Simulation summary

Ga2Si2O7 in Fd-3m by MACE-MPA-0 (machine-learned potential) → formation energy per atom -2.30 eV per atom
MgNiO2 in P4/mmm by PBEsol (remark: doubtful) → mean atomic volume 8.9 Å³ per atom
BaIBr in Pnma by DD-r2SCANH → calculated min. direct gap 5.551 eV [experiment: band gap = 5.58 eV (measured exciton peak)]
Cs2LiAlCl6 in Fm-3m, at a pressure of 1.5 GPa by SevenNet-l3i5+D3(BJ) (machine-learned potential) → mean atomic volume 24.0 Å³ per atom
Nb4Pd in C2/m by PBEsol → DOS near EF (about ±0.2 eV) 0.875 states/eV per atom, Voigt–Reuss–Hill shear modulus 64.08 GPa, isotropic Young's modulus in the Voigt–Reuss–Hill (VRH) scheme 172.8 GPa, VRH Poisson's ratio 0.348, longitudinal wave velocity of the polycrystalline aggregate 5.405 km s⁻¹, transverse acoustic velocity vT in polycrystalline form 2.607 km s⁻¹
SOCl2 in P21/m by r2SCAN+D3(BJ) → directional harmonic mean hole mass ⟨1/mh*⟩⁻¹ 2.920 m0
ScLu2TaO7 in Cmcm by SevenNet-l3i5 (machine-learned potential) → Debye temperature derived from elastic moduli 453.8 K
ScNi3B2 in P6/mmm by HISS → DOS near EF (about ±0.4 eV) 0.387 states/eV per atom, highest zone-center phonon frequency of the computed cell 688.4 cm-1
Cd2Zn4S3Se3 in P3m1, +1% (10-10) biaxial strain by r2SCAN → E(ε) − E(0) 1.579 meV per atom, half-trace of the in-plane stress tensor (compression negative) 1.093 GPa
Tl2Pb2S3 in C2/m, +1% (001) biaxial strain by rVV10 → calculated VBM–CBM gap 0.39 eV
RbAcSe2 in P63/mmc by r2SCAN+D4 (remark: without LO-TO splitting) → highest-frequency Γ mode without LO–TO splitting 171 cm-1
In4NSb3 in R3m by MS-PBEl → DOS near EF (about ±0.2 eV) 0.169 states/eV per atom
SiCO4 in C2221 by r2SCAN → calculated VBM–CBM gap 7.40 eV
Mg2GeSi in Amm2 by r2SCAN-L (remark: doubtful) → mean Fermi velocity ⟨vF⟩ 6.990 10⁵ m/s
CsRb2Cl3 in P-3m1 by HSE06 → formation energy per atom -2.06 eV per atom
Sr2MgAlIn2 in Cm, +2.25% uniaxial deformation along [010], cell otherwise fixed by PET-OMAD-S (machine-learned potential) → E(ε) − E(0) 2.784 meV per atom, stress along the uniaxial loading direction (positive for tension) 1.550 GPa
ordered MnSb0.2As0.8 in Immm by LDA → magnetization M 1.93 μB/atom
C3BrN in P21/m, at a pressure of 1 GPa by rVV10 → lowest zone-center optical phonon frequency (negative if imaginary) 46.68 cm-1
rhombohedral LaFeO3 in R-3c, -2% uniaxial strain along [0001] by PBEsol+SOC → DOS near EF (about ±0.2 eV) 0.626 states/eV per atom, largest local magnetic moment (spin contribution) 3.080 Bohr magnetons, magnitude of the largest atomic orbital magnetic moment 0.060 Bohr magnetons [experiment: unstrained LaFeO3 (Pnma): ordered moment = 4.6 μB (for Fe)]
SrMgAu2Si2 in P-3m1 by r2SCAN+SOC → DOS near EF (about ±0.2 eV) 0.338 states/eV per atom
Cs2Li4Br5Cl in I-42m, shear strain of +2.4% between the [100] and [001] directions by PBEsol → calculated VBM–CBM gap 4.61 eV
HfSn2 in I4/mcm by HSE06 (remark: without LO-TO splitting) → highest-frequency Γ mode without LO–TO splitting 203 cm-1
Ir3WO8 in Immm by PBEsol → mean atomic volume 10.7 Å³ per atom
LiNi7 in Fm-3m, at the lattice parameters of PtNi7 by PBEsol → magnetization M 0.49 μB/atom
LaZnPO in R-3m, at the lattice parameters of YZnPO by optB86b-vdW → calculated VBM–CBM gap 1.32 eV [experiment: unstrained LaZnPO (phase not stated): optical gap = 1.7 eV (direct allowed; weak absorption tail below 3 eV, assigned with bulk data and calculations, optical absorption)]
SiO2 in Ibam, under uniaxial strain of -3.6% in the [100] direction by Tersoff (force field) → mean atomic volume 14.0 Å³ per atom [experiment: unstrained SiO2 (P3221): volume = 12.55 Å³/atom (diffraction)]
delafossite CuInO2 in R-3m, under uniaxial strain of +1.5% in the [11-20] direction by HISS → calculated VBM–CBM gap 2.65 eV
Ba2GaSi5In2 in Amm2 by r2SCAN (remark: doubtful: it includes the strain energy of another functional's geometry) → enthalpy of mixing ΔH_mix from the I4mm end members BaGa3In and BaSi3In 8.376 meV per atom
Al4PAs2Sb in R3m, at 1.5 GPa by r2SCAN → relative volume variation -1.971 %
Mg5CdO6 in P-6m2, at the lattice parameters of Mg5ZnO6 by PBEsol → calculated min. direct gap 1.806 eV
V3Mo5 in P4/mmm, -1.5% biaxial strain in the (001) plane, other dimensions held by HSE06 → calculated VBM–CBM gap 0.00 eV
Co2Zn2Ge in P-3m1 by PBEsol → DOS near EF (about ±0.2 eV) 0.615 states/eV per atom, Voigt–Reuss–Hill shear modulus 62.26 GPa, isotropic Young's modulus in the Voigt–Reuss–Hill (VRH) scheme 164.2 GPa, c11 256.4 GPa, c12 131.7 GPa, c13 76.58 GPa